θ-CuGa$_2$ [P4/mmm, tetragonal], (100) facet
functional: DFT (r2SCAN)
surface energy: 0.96 J/m²

Ga$_{16}$Ge$_{32}$Sb$_{16}$Cl [P2, monoclinic], no spin
functional: r²SCAN+rVV10
density: 5.39 g/cm³
cohesive energy: 3.42 eV/atom
states at Fermi level: 0.103 per eV per atom

Zr$_5$Ti$_7$O$_{24}$ [Pc, monoclinic]
functional: hybrid DFT (HSE06)
volume: 10.7 Å³ per atom

Sr$_4$Ir$_6$O$_{19}$ [I23, cubic], share: 10
functional: HSE06 with 10% exact exchange
band gap by HSE06 with 10% exact exchange: 0.00 eV

EuNiN [Pnma, orthorhombic]
functional: DFT (r2SCAN)
shear modulus: 47 GPa
Young's modulus: 120 GPa

K$_4$BaI$_6$ [Cmcm, orthorhombic]
functional: hybrid DFT (HSE06)
calculated least direct gap: 4.75 eV
calculated band gap with spin-orbit coupling: 4.32 eV

TiIr [Pm$\bar{3}$m, cubic]
functional: r²SCAN+rVV10
net moment: 0.35 μB per atom

BaCd$_2$O$_3$ [P$\bar{3}$m1, trigonal], pH: 7
functional: a Pourbaix diagram (r²SCAN, with tabulated energies of ions and oxides)
driving force to decompose in water at pH 7 and 1.23 V: 0.63 eV per atom
share of its atoms other than O and H that dissolve or leave as gas at pH 7 and 1.23 V: 100 %
volume of the solids with oxygen that it turns into at pH 7 and 1.23 V, over its own: 0.0

hexagonal gallium(III) sulfide [P6$_1$, hexagonal], Ca$_{Ga}$
functional: the study of a defect (r²SCAN, against HSE06's band edges)
defect's formation energy in mid-gap, under the growth that favours it: 1.49 eV

Cu$_8$NiV$_7$O$_{32}$ [Cm, monoclinic]
functional: r²SCAN+U+rVV10
density: 4.71 g/cm³
energy above competing phases: 175 meV/atom

SrNi$_3$Ge$_2$ [P6$_3$/mmc, hexagonal], (0001) facet, slab: large
functional: DFT (r2SCAN)
adsorption energy of O by r2SCAN: -1.37 eV

GaCr$_4$S$_8$ [F$\bar{4}$3m, cubic], (100) facet
functional: PET-MAD
adsorption energy of whole CH4 by a learned potential, which relaxed the structures: -0.18 eV

BiNiO4 [I41md], (100) surface
functional: r²SCAN+U+rVV10
surface energy: 0.94 J/m²

LiZn$_2$GaS$_4$ [I$\bar{4}$2m, tetragonal], (110) facet
functional: r²SCAN+rVV10
surface energy: 0.70 J/m²

Ca$_2$RhZn$_6$ [P$\bar{3}$m1, trigonal], (21$\bar{3}$0) facet
functional: DFT (r2SCAN)
surface energy: 0.88 J/m²

Ca$_3$GaAs$_3$ [Pnma, orthorhombic]
functional: the study of doping limits (r²SCAN+rVV10, against HSE06's band edges)
n-type doping limit below the conduction-band bottom: -0.146 eV
p-type doping limit above the valence-band top: -0.30 eV